DFT results

Within DFT-LDA, L21 Ni2TiGa is found to have a volume of 11.9 Å³ per atom. Measurements on it find a volume of 12.71 Å³/atom (diffraction).

Ce3Al (space group P63/mmc) was studied in optB86b-vdW, where its spin moment of Ce equals 0.48 μB.

Within BLYP, zinc-blende AgI is found to have a static dielectric constant of 8.5. In the lab, it shows a static permittivity of 7 (zinc blende).

AuGa2 (space group Fm-3m, No. 225) was studied in OFR2, where its bulk modulus equals 100 GPa.

Within BLYP, AlBr3 (space group P2_1/c, No. 14) (remark: it relaxed far from the starting structure) is found to have a volume of 152.3 Å³ per atom. Measurements on it find a volume of 34.16 Å³/atom (293 K, diffraction).

Within r2SCAN+D4, Rh2FeSn (space group I4/mmm) is found to have a net magnetic moment of 1.03 μB per atom. In experiments on it, the saturation moment per atom is 0.925 μB (tetragonally distorted Heusler, 4.2 K).

Within AM05, GdAlO3 perovskite is found to have a bulk modulus of 194 GPa. Experiment gives it a bulk modulus of 191 GPa (orthorhombic perovskite, single crystal, single-crystal XRD).

zinc-blende CdS (space group F-43m, No. 216) was studied in r2SCAN, at 300 K with vibrations, where its volume equals 25.5 Å³ per atom. In the lab, it shows a volume of 24.81 Å³/atom (diffraction).